Computed values

Crystal	Space group	Case	experiment	Functional	Remark	Result
InGa5As3Sb3	P3m1	+2.4% biaxial strain in the (0001) plane	-	DFT-r2SCAN	without LO-TO splitting	top zone-centre optical mode 249 cm-1
lead monotelluride	P6₃/mmc, #194	-2.4% biaxial strain in the (11-20) plane	unstrained PbTe (Fm-3m): volume = 29.18 Å³/atom (diffraction)	LC-ωPBE+SOC	-	average volume per atom 33.3 Å^3/atom
YGaCO	R-3m	-4.5% uniaxial strain along [1-100], other dimensions held	-	CHGNet 0.3.0 (machine-learned potential)	-	energy difference ΔE with respect to the unstrained lattice 18.32 meV atom⁻¹; uniaxial stress (tension positive) -9.919 GPa
Cl6 Ga1 In2 Na1	R3̄, #148	-	-	DFT-r2SCAN	-	average volume per atom 26.0 Å^3/atom